compound  symmetry  case  theory  remark  result  lab value
KS$_{3}$Ta  R3c, no. 161  -  vdW-DF-cx  without LO-TO splitting  top zone-centre optical mode 490 cm-1  -
trigermanium tetranitride  I-43d, no. 220  at the lattice parameters of Zr$_{3}$N$_{4}$  PBEsol  without LO-TO splitting  top zone-centre optical mode 875 cm-1  unstrained Ge3N4 (Fd-3m): highest zone-centre phonon = 856 cm⁻¹ (powder, Raman spectroscopy)
WMoS4  -  sheet, -2% biaxial strain in its plane  PET-OMat-S (machine-learned potential)  -  strain energy per atom 11.78 meV per atom; average in-plane stress σ$_{2D}$ (+ tensile, − compressive) -3.393 N/m  -
CdMn2SiO6  P-3m1  -  PBEsol  not the ground state  V/N 10.8 Å³ per atom  -
Hf3GeO8  Pmm2  -  PBEsol  -  largest Ge–ligand distance in the first coordination shell 1.950 Å  -
O$_{3}$TiV  R-3, no. 148  (11-20) biaxial strain, ε = -1%  WC  -  magnetic moment 0.00 μB/atom  -
AgMgAuSn  F-43m  at 3 GPa  PBEsol  -  cell parameter a 6.646 Å; calculated density 10.13 g/cm^3; ⟨d$_{NN}$⟩ 2.878 Å; min. Sn–1NN distance 2.878 Å; largest Sn–ligand distance in the first coordination shell 2.878 Å; relative volume change -3.171 %  -
beta-tin-type indium monoantimonide  -  +1.6% biaxial (001) strain at constant perpendicular cell length  PBE  -  D(E) averaged from about 0.2 eV below to about 0.2 eV above E$_{F}$ 0.422 states/eV per atom; mean carrier speed at the Fermi energy 11.78 10⁵ m/s  -
Ni$_{2}$PdSn  Fm-3m, no. 225  at the lattice parameters of Ni$_{2}$CuSn  PW91  -  magnetic moment 0.00 μB/atom  -
HfTaGe2  P4/mmm  -  MACE-MPA-0 (machine-learned potential)  -  isotropic shear modulus μ (Hill approximation) 49.93 GPa; polycrystalline Young's modulus (Hill) 133.0 GPa; c$_{11}$ 198.2 GPa; c$_{12}$ 150.0 GPa; c$_{13}$ 46.44 GPa; c$_{33}$ 303.0 GPa  -
LiF2H  R-3m  +2% biaxial strain in the (0001) plane, other dimensions held  PBE  -  lowest Γ-point phonon frequency excluding acoustic modes (imaginary reported as negative) 145.8 cm-1; ⟨ε$_{∞}$⟩ 1.880; static refractive index n(0) averaged over directions 1.371; linear birefringence (e-ray index minus o-ray index) 0.098  unstrained LiF2H (R-3m): refractive index = 1.319 (at 589 nm, middle principal value)
C36 Laves phase Co$_{2}$Nb  -  uniaxial [1-100] strain of +0.8%  r2SCAN  -  D(E) averaged from about 0.4 eV below to about 0.4 eV above E$_{F}$ 1.425 states/eV per atom; strain energy per atom 0.733 meV per atom; stress along the uniaxial loading direction (positive for tension) 2.566 GPa  -